DFT results

CrPbF6 (R-3m, no. 166) by rSCAN -> calculated band gap 0.0 eV
zirconium titanate (P-421m, no. 113), +2% strain along the [001] axis, no transverse cell relaxation by PET-OMat-S (machine-learned potential) -> energy relative to the unstrained cell 6.210 meV/atom, uniaxial stress, positive in tension 8.197 GPa
BaCa2Sn4 (Immm) by MACE-MPA-0 (machine-learned potential) -> energy of formation -0.6 eV per atom
TiCo6Si4 (P-6m2, no. 187), at a pressure of 4 GPa by CHGNet 0.3.0 (machine-learned potential) -> volume 12 Å³ per atom
C4H5BrN2O (P-1, no. 2) by HSE06+D3(BJ) -> volume 11 Å³ per atom [experiment: volume = 11.53 Å³/atom (293 K, diffraction)]
ZnCd3S3Se (Amm2, no. 38) by PBEsol -> onset of strong absorption (10 per μm) 2.683 eV, reflectance at 589 nm 22.80 %, refractive index at 589 nm 2.798, refractive index at 193 nm 1.999, extinction coefficient at 193 nm 1.700
Ni5Ti3 (Cmmm, no. 65) by MACE-MPA-0 (machine-learned potential) (remark: doubtful: it relaxed to a cell whose proportions differ from the given one's by over 8%) -> lowest optical phonon at the zone centre (negative if imaginary) 63.49 cm⁻¹
Ag2Pd5As (I4/mmm, no. 139), under biaxial strain of -1.5% in the (110) plane by MACE-MPA-0 (machine-learned potential) (remark: doubtful: it relaxed to a cell whose proportions differ from the given one's by over 8%) -> energy relative to the unstrained cell 2.576 meV/atom, mean in-plane stress, positive in tension -1.615 GPa
La6GaPb2 (Amm2) by LAK (remark: doubtful: it includes the strain energy of another functional's geometry) -> energy of formation -0.5 eV per atom
PbSnLi8O8 (Amm2, no. 38), lattice parameters set to Li8SnGeO8 values by HSE06 -> calculated band gap 3.7 eV
CrFeIr2 (Pmmm), +3% biaxial strain in the (001) plane by MACE-MPA-0 (machine-learned potential) -> energy relative to the unstrained cell 38.68 meV/atom, mean in-plane stress, positive in tension 14.21 GPa
Ca2Au2Cu3 (C2/m), +2.4% uniaxial strain along [001] by r2SCAN -> density of states within about 0.2 eV of the Fermi level 0.297 states/eV per atom, energy relative to the unstrained cell 1.918 meV/atom, uniaxial stress, positive in tension 1.497 GPa
FeRu4In5 (P4/mmm), at 2.5 GPa by MS-PBEl -> density of states within about 0.2 eV of the Fermi level 0.738 states/eV per atom, spin polarisation near the Fermi level -13.72 %, largest spin moment on one atom 2.444 μB
Hg3Mg2SeSTe3 (C2221, no. 20) by PET-OMAD-S+D3(BJ) (machine-learned potential) -> volume 30 Å³ per atom
PbLaO2Br (I4mm, no. 107) by PBEsol -> lowest optical phonon at the zone centre (negative if imaginary) 66.56 cm⁻¹
Cu2Ni3Sn2 (C2/m), +0.75% biaxial strain in the (001) plane by PET-OMat-S (machine-learned potential) -> volume 16 Å³ per atom
Ag2CaSi2 (I4/mmm, no. 139), under biaxial strain of +1.2% in the (100) plane by r²SCAN+rVV10 -> density of states within about 0.2 eV of the Fermi level 0.272 states/eV per atom, energy relative to the unstrained cell 3.013 meV/atom, mean in-plane stress, positive in tension 2.033 GPa
PtTbAs (P42/mmc, no. 131) by SevenNet-0 (machine-learned potential) -> volume 22 Å³ per atom
Y3GaO6 (Cmc21), -1% biaxial strain in the (001) plane by PET-MAD-S 1.6 (machine-learned potential) -> energy relative to the unstrained cell 2.322 meV/atom, mean in-plane stress, positive in tension -2.861 GPa
CsCl-type plutonium antimonide by PBEsol -> energy of formation -0.7 eV per atom [experiment: PuSb (Fm-3m): formation enthalpy = -150 kJ/mol, or -0.77732 eV/atom (298 K)]
Nb2CaSrO6 (Pmn21, no. 31), ε_[010] = +0.75%, uniaxial by PBEsol+DMFT -> largest lasting moment of a d shell in the paramagnet 0.222 μB, largest instantaneous moment of a d shell 1.497 μB, mass enhancement of the quasiparticles 1.272
TiBaAs2O8 (P-3, no. 147), under biaxial strain of +1.5% in the (0001) plane by PBEsol -> volume 15 Å³ per atom
GaCu2AgSe4 (I-42m, no. 121) by PET-OMat-S (machine-learned potential) -> bulk modulus 59 GPa
Bi2CaO6 (P-31m, no. 162), under biaxial strain of +1% in the (10-10) plane by PBEsol (remark: doubtful: two programs disagree under PBEsol) -> calculated band gap 1.1 eV
Fe2TaSc2 (Cmmm, no. 65) by MACE-MPA-0 (machine-learned potential) -> lowest optical phonon at the zone centre (negative if imaginary) 48.79 cm⁻¹
NbNaS2 (P-6m2, no. 187), under biaxial strain of -1% in the (0001) plane by HSE06 -> calculated smallest direct gap 1.980 eV, hole mass (harmonic mean over directions) 0.616 m_e, energy relative to the unstrained cell 2.445 meV/atom, mean in-plane stress, positive in tension -2.240 GPa
ZrHfCd2N4 (Imma, no. 74), Imma configuration, 62% heteroatomic pairs by HISS+SOC (remark: doubtful) -> calculated band gap 0.6 eV
ditantalum pentoxide (Pmmn, no. 59), ε_[100] = -1%, uniaxial by PET-OMat-S+D3(BJ) (machine-learned potential) -> volume 14 Å³ per atom [experiment: unstrained Ta2O5 (Pmmm): volume = 12.73 Å³/atom (diffraction)]
Ag2Pd5Mg (I4/mmm, no. 139) by PBEsol (remark: without LO-TO splitting) -> top optical phonon 269 cm⁻¹
W2MoSe3Te3 (P3m1, no. 156) by SG4 -> density of states within about 0.2 eV of the Fermi level 0.363 states/eV per atom
Al3NiCu2 (P4/mmm, no. 123) by optPBE-vdW -> bulk modulus 122 GPa
ScY3La2Se9 (P3m1, no. 156) by M06-HF -> calculated smallest direct gap 6.394 eV